Calculated properties

Crystal  Space group  System  observed  Functional  Energy of cohesion [eV/atom]
orthorhombic Cd1 Cs1 Gd1 Se3  Cmcm, orthorhombic  -  -  r²SCAN  3.83
pseudobrookite-type magnesium dititanate  -  -  -  r²SCAN  6.44
monoclinic gold(III) chloride  P2₁/c, monoclinic  lattice parameters and atomic positions from r2SCAN+rVV10  -  diffusion Monte Carlo  2.02
fcc nickel  -  -  cohesive energy 4.46 eV per atom (heat of atomization)  r²SCAN+rVV10  4.91
orthorhombic aluminium oxychloride  Pmmn, orthorhombic  lattice parameters and atomic positions from r2SCAN+rVV10  -  AFQMC  5.24
LiNO3  R-3c  on the r2SCAN structure  -  AFQMC  3.92
cubic CaTiO3  Pm-3m  on the r2SCAN structure  -  AFQMC  6.30
orthorhombic Cd1 Eu1 Ge1 Se4  Ama2, orthorhombic  -  -  r²SCAN+rVV10  3.69
cubic aluminum  Fm-3m, cubic  -  cohesive energy 3.36 eV per atom (sublimation energy)  r²SCAN  3.60
natrotantite (Na₂Ta₄O₁₁)  -  -  -  r²SCAN+rVV10  6.97
alpha-Ta2C  P-3m1  -  Ta2C (hexagonal): cohesive energy 8.58 eV per atom (atomization energy from thermochemical data at 298 K)  r²SCAN  8.54
rhombohedral CuSiO₃·H₂O  R-3, rhombohedral  -  -  r²SCAN  4.77
C16 Zr2Ni  I4/mcm  -  -  r²SCAN  5.63
hexagonal tetraphosphorus decaoxide  R3c, rhombohedral  -  cohesive energy 4.9512 eV per atom (hexagonal, 0 K)  r²SCAN+rVV10  5.15
Na  Im-3m  -  cohesive energy 1.12 eV per atom (with the zero-point energy taken out)  r²SCAN+rVV10  1.13
hexagonal tungsten carbide  -  -  cohesive energy 376 kcal/mol, or 8.15 eV per atom  r²SCAN  7.97
chalcopyrite cadmium germanium arsenide  I-42d, tetragonal  -  -  r²SCAN  2.82
monoclinic Ca1 O5 Si1 Sn1  C2/c, monoclinic  -  -  r²SCAN  5.78
MnP-type NiSi  Pnma  on the r2SCAN structure  -  RPA  4.75
Ca2AlNbO6  P21/c  -  -  r²SCAN  6.41
zircon gadolinium vanadate  -  -  -  r²SCAN  6.58
B2 NiAl  Pm-3m  -  -  r²SCAN  4.79
C15 NbCr₂  Fd-3m, cubic  -  -  r²SCAN  4.32
1T-platinum disulfide  P-3m1, trigonal  lattice parameters and atomic positions from r2SCAN+rVV10  cohesive energy 4.25 eV per atom (heats of formation)  diffusion Monte Carlo  4.10
211 MAX phase Ta₂AlC  -  -  -  r²SCAN  7.37
cubic BAs  F-43m  -  -  r²SCAN+rVV10  4.80
AgCd2GaS4  Pmn21  -  -  r²SCAN  3.18
orthorhombic bismuth zinc oxyborate  Pba2, orthorhombic  -  -  r²SCAN  5.13
Sb5O7I  P21/c  -  -  r²SCAN  3.88
chromium aluminum carbide MAX phase  -  -  -  r²SCAN  4.67
tetragonal Cr5 Ge3  I4/mcm, tetragonal  structure relaxed at the r²SCAN level  -  RPA  3.68
zircon-type lutetium phosphate  -  -  -  r²SCAN  6.41